Computed values

[GGA-PBEsol] orthorhombic W₂Cr₃Mo (Amm2): formation energy = 0.08 eV/atom
[r²SCAN] Mg2WPt3 (P4/mmm): density of states within about 0.2 eV of the Fermi level = 0.360 states/eV per atom, Drude plasma energy (mean over directions) = 5.654 eV, Drude plasma energy (in the basal plane) = 6.153 eV, Drude plasma energy (along c) = 4.492 eV, resistivity times mean free path, ρλ (mean over directions) = 12.77 10⁻¹⁶ Ω m², resistivity times mean free path, ρλ (in the basal plane) = 11.10 10⁻¹⁶ Ω m²
[r²SCAN] tetragonal CsCdAs (P4/nmm): volume = 32.0 Å³/atom
[GGA-PBEsol] monoclinic La₃Y₃Bi₃TeSe₂ (Cm): formation energy = -1.39 eV/atom
[GGA-PBEsol] Mn₂GaC MAX phase (P6₃/mmc): elastic constant C13 = 128.3 GPa, elastic constant C33 = 317.9 GPa, elastic constant C44 = 121.6 GPa, largest spin moment on one atom = 1.618 μB, Poisson's ratio (Hill average) = 0.266, longitudinal speed of sound in a polycrystal = 6.524 km/s [measured: Mn2GaC (P63/mmc): ordered moment = 1.51 μB (film, 150 nm, for Mn, 300 K, neutron diffraction)]
[r2SCAN+D3(BJ)] Sb4Se3 (R-3m), -1% uniaxial strain along [1-100] (remark: without LO-TO splitting): highest zone-center phonon = 202 cm-1
[GGA-PBEsol] orthorhombic MoRh₂Zn (Pmmm): lowest optical phonon at the zone centre (negative if imaginary) = 132.3 cm⁻¹
[r²SCAN] monoclinic Li₂Mg₂TlGaO₆ (C2), +1.5% biaxial strain parallel to (001): lowest optical phonon at the zone centre (negative if imaginary) = 121.8 cm⁻¹, mean electronic relative permittivity = 4.048, long-wavelength refractive index (mean over directions) = 2.012